We ran DFT-PBEsol on Ti2Ge (I4/mmm) and found that its volume is 15.5 Å³ per atom.
We ran r²SCAN+D3(BJ) on NaLaSe2 (R-3m, No. 166) and found that its lowest optical phonon at the zone centre (negative if imaginary) is 112.2 cm⁻¹, its mean electronic relative permittivity is 5.393, its long-wavelength refractive index (mean over directions) is 2.322 and its birefringence (extraordinary less ordinary index) is -0.256.
We ran MACE-MPA-0+D3(BJ) (machine-learned potential) on KLiO (F-43m) and found that its formation energy is -1.23 eV per atom.
We ran PET-OMAD-S (machine-learned potential) on Rb3KI8 (Cm) and found that its volume is 48.3 Å³ per atom.
In experiments on NbCo3 (phase not stated), the formation enthalpy is -14.1 kcal/mol (298 K). We ran DFT-PBEsol on L12 NbCo3 (Pm-3m, No. 221) and found that its formation energy is -0.21 eV per atom.
We ran rev-vdW-DF2 on Mg2Sc2Au3Zn (P-4m2, No. 115) and found that its volume is 18.1 Å³ per atom.
We ran DFT-r2SCAN on LaPdCuGa (R3m, No. 160) and found that its resistivity at 300 K is 35.5 μΩ cm.
We ran DFT-r2SCAN on CsInO2 (R3m, No. 160) (remark: doubtful) and found that its hole mass (harmonic mean over directions) is 1.003 m_e.
We ran r²SCAN+SOC on HfZr5Rh4Cu2 (I4mm) (+3% biaxial strain in the (110) plane) and found that its density of states within about 0.4 eV of the Fermi level is 0.832 states/eV per atom, its energy relative to the unstrained cell is 11.04 meV/atom and its mean in-plane stress, positive in tension is 2.985 GPa.
We ran r²SCAN+D3(BJ) on Sn3GeS2Se6 (P3m1, No. 156) and found that its volume is 24.6 Å³ per atom.
When BeMgCd2Te4 (P-42m) (+1.6% biaxial strain in the (001) plane, other dimensions held) is calculated with DFT-r2SCAN, the static dielectric constant is 9.8.
We ran DFT-PBEsol on Cu2SiO3 (Cmc21) and found that its mean electron effective mass is 1.02 electron masses.
We ran DFT-PBEsol on CdHg6Te7 (R3m, No. 160) (remark: without LO-TO splitting) and found that its highest zone-center phonon frequency is 149 cm⁻¹.
We ran MACE-MPA-0 (machine-learned potential) on B3N2P (Imm2, No. 44) (remark: without LO-TO splitting) and found that its highest zone-center phonon frequency is 686 cm⁻¹.
When ordered Sc0.5In0.5N (Pmmn, No. 59) is calculated with DD-r²SCANH, the calculated band gap is 2.92 eV.
When IrPb (Cmcm) is calculated with AM05, the density of states within about 0.4 eV of the Fermi level is 0.583 states/eV per atom.
We ran DFT-PBEsol on Ru2CoAl3 (P4/mmm, No. 123) and found that its bulk modulus is 208 GPa.
We ran vdW-DF2 on LiAgGa2S4 (I-42m, No. 121) (remark: doubtful) and found that its hole mass (harmonic mean over directions) is 1.082 m_e.
We ran HSE06+D3(BJ) on PtBr2ClI (C2/m, No. 12) (remark: doubtful) and found that its energy of mixing from PtCl3I and PtBr3I in the C2/m structure is 16.69 meV/atom.
We ran DFT-PBEsol on PdNi2AgSn2 (Cmmm, No. 65) and found that its elastic Debye temperature is 289.1 K.
We ran vdW-DF3-opt1 on In5NP2As2 (R3m, No. 160) and found that its formation energy is -0.05 eV per atom.
We ran PET-OMat-S (machine-learned potential) on Al3P2As (I-4m2, No. 119) (remark: without LO-TO splitting) and found that its highest zone-center phonon frequency is 432 cm⁻¹.
As measured, VSb2 (I4/mcm) has a volume of 20.18 Å³/atom (293 K, diffraction). When VSb2 (I4/mcm, No. 140) is calculated with DFT-r2SCAN, the volume is 20.0 Å³ per atom.
We ran DFT-HSE06 on CaMgZn (I4mm, No. 107) (constrained to the CaMgCu lattice) and found that its density of states within about 0.2 eV of the Fermi level is 0.471 states/eV per atom and its mean Fermi velocity is 7.382 10⁵ m/s.